First-principles data

| Formula | Symmetry | Case | experimental value | Theory | Remark | Result |
|---|---|---|---|---|---|---|
| cubic NbTaMo2 | Fm-3m, cubic | - | - | PBE | - | density of states within about 0.2 eV of the Fermi energy 0.623 states/eV per atom |
| rock-salt SnSb | Fm-3m | - | volume 28.79 Å³/atom (diffraction) | PBE+rVV10L | - | cell volume per atom 29.1 Å3/atom |
| zinc-blende gallium(III) arsenide | - | [110] axis strained uniaxially by -2.4% | unstrained GaAs (F-43m): highest zone-centre phonon 269 cm⁻¹ (far-infrared ellipsometry) | PBEsol | without LO-TO splitting | ω_max(Γ) 274 1/cm |
| cubic AgZn | Fd-3m, cubic | keeping the LiZn lattice | - | r²SCAN | - | mean NN distance 2.635 Å; ⟨dNN⟩ (Ag site, 8-fold coordination) 2.635 Å |
| trigonal InAuPdSn | P3m1, trigonal | - | - | PBEsol | - | intrinsic resistivity at 300 K 12.4 μΩ·cm |
| cubic VCoSi | F-43m, cubic | - | - | PET-OMat-S (machine-learned potential) | - | K0 190 GPa |
| MgZnO2 | P4/mmm | +1.5% shear strain between [001] and [100] | - | PBEsol | - | conduction-band effective mass 0.24 m_0 |
| tetragonal NbSiC2 | P-4m2, tetragonal | - | - | r²SCAN | - | formation energy 0.14 eV per atom |
| NbAlN2 | P3m1 | on the lattice of WAlN2 | - | r²SCAN | - | mean NN distance 1.889 Å; ⟨dNN⟩ (Nb site, 4-fold coordination) 2.086 Å |
| WMo2 | I4/mmm | on the lattice of TiMo2 | - | PBEsol | - | mean NN distance 2.710 Å; ⟨dNN⟩ (W site, 8-fold coordination) 2.710 Å |
| cubic TaW2Nb | F-43m, cubic | - | - | PBE | - | density of states within about 0.2 eV of the Fermi energy 0.659 states/eV per atom; mean carrier speed at the Fermi energy 7.146 10⁵ m/s |
| wurtzite lithium iodide | - | - | LiI (Fm-3m): formation enthalpy -270.41 kJ/mol, or -1.4013 eV/atom (298.15 K) | PET-OMAD-S (machine-learned potential) | - | formation energy -1.33 eV per atom |
| zinc-blende aluminum antimonide | - | pressurized to 2 GPa | AlSb (F-43m) at ambient pressure: electron mobility 300 cm²/(V s) (295 K, Hall mobility); AlSb (cubic, F-43m) at ambient pressure: hole mobility 400 cm²/(V s) | PBEsol on HSE06 bands+SOC | - | isotropically averaged electron mobility μe at room temperature 353.6 cm² V⁻¹ s⁻¹; μp at room temperature (isotropic average) 498.7 cm² V⁻¹ s⁻¹ |
| B3 zinc(II) oxide | - | - | ZnO (P63mc): volume 11.90 Å³/atom (293 K, diffraction) | SCAN | - | cell volume per atom 11.8 Å3/atom |
| rhombohedral NaInS2 | R-3m, rhombohedral | - | - | PBEsol | - | C33 75.39 GPa; C44 27.35 GPa; Poisson's ratio νH in the Hill approximation 0.249; longitudinal sound speed in the polycrystalline material 4.789 km/s; speed of sound (shear waves, polycrystal) 2.770 km/s; Debye temperature ΘD from the average sound velocity 333.2 K |
| AlB2N3 | I-4m2 | -1.6% biaxial strain in the (001) plane | - | revPBE | - | strain energy 7.517 meV/atom; ⟨σ∥⟩ (tension positive) -10.02 GPa |